[HSE06, with the vacuum from r²SCAN+rVV10] ThAl2As2Te2(0001) slab (P-3m1): HSE06 ionisation potential (IP) = 5.17 eV, hybrid-functional (HSE06) electron affinity at the most stable facet = 4.22 eV
[HSE06, with the vacuum from r²SCAN] Sc2S3(01-12) slab (R-3c): HSE06 ionisation potential (IP) = 6.33 eV, HSE06 electron affinity = 3.75 eV
[HSE06, with the vacuum from r²SCAN+rVV10] orthorhombic GeS(100) slab (Pnma): HSE06 ionisation potential (IP) = 5.17 eV, hybrid-functional (HSE06) electron affinity at the most stable facet = 3.50 eV; vs experiment: GeS (Pnma): electron affinity = 4.11 eV (photoemission ionisation energy minus band gap); GeS (orthorhombic layered, Pnma): ionisation energy = 5.74 eV (XPS)
[HSE06, with the vacuum from r²SCAN+rVV10] pyrite-type PtP2(100) slab: HSE06 ionisation potential (IP) = 6.11 eV, hybrid-functional (HSE06) electron affinity at the most stable facet = 4.20 eV
[HSE06, with the vacuum from r²SCAN+rVV10] CdGa2S4 (P-42m), (100) surface: HSE06 ionisation potential (IP) = 7.97 eV, hybrid-functional (HSE06) electron affinity at the most stable facet = 4.97 eV
[HSE06, with the vacuum from r²SCAN+rVV10] Cd2OCl2(0001) slab (P-3m1): HSE06 ionisation potential (IP) = 8.50 eV, HSE06 electron affinity = 5.98 eV
[HSE06, with the vacuum from r²SCAN+rVV10] 2H-AlP(10-10) slab, against: water: HSE06 ionisation potential (IP) = 6.14 eV, HSE06 electron affinity = 3.51 eV
[HSE06, with the vacuum from r²SCAN+rVV10] PbSi2O6(10-11) slab (P-31m): HSE06 ionisation potential (IP) = 9.06 eV, HSE06 electron affinity = 6.32 eV
[HSE06, with the vacuum from r²SCAN+rVV10] ThTeF2(100) slab (Pmmn): HSE06 ionisation potential (IP) = 4.41 eV, HSE06 electron affinity = 2.30 eV
[HSE06, with the vacuum from r²SCAN+rVV10] Ruddlesden-Popper Rb3Cd2Cl7(001) slab: HSE06 ionisation potential (IP) = 6.92 eV, hybrid-functional (HSE06) electron affinity at the most stable facet = 2.99 eV
[HSE06, with the vacuum from r²SCAN+rVV10] CdBr2(0001) slab (R-3m): HSE06 ionisation potential (IP) = 7.94 eV, hybrid-functional (HSE06) electron affinity at the most stable facet = 3.85 eV
[HSE06, with the vacuum from r²SCAN+rVV10] AlAsO3(0001) slab (R-3): HSE06 ionisation potential (IP) = 6.37 eV, hybrid-functional (HSE06) electron affinity at the most stable facet = 1.28 eV
[HSE06, with the vacuum from r²SCAN+rVV10] Rb2Ca2Mg3(CO3)6 (R-3), (0001) surface: HSE06 ionisation potential (IP) = 3.15 eV, hybrid-functional (HSE06) electron affinity at the most stable facet = -3.16 eV
[HSE06, with the vacuum from r²SCAN+rVV10] CdAl2Te4(100) slab (P-42m): HSE06 ionisation potential (IP) = 6.51 eV, hybrid-functional (HSE06) electron affinity at the most stable facet = 4.23 eV
[HSE06, with the vacuum from r²SCAN+rVV10] InSnF3(0001) slab (R-3), against: Si: HSE06 ionisation potential (IP) = 5.24 eV, HSE06 electron affinity = 2.51 eV
[HSE06, with the vacuum from r²SCAN+rVV10] BaCdI4 (C2/c), (100) surface: HSE06 ionisation potential (IP) = 6.69 eV, hybrid-functional (HSE06) electron affinity at the most stable facet = 2.99 eV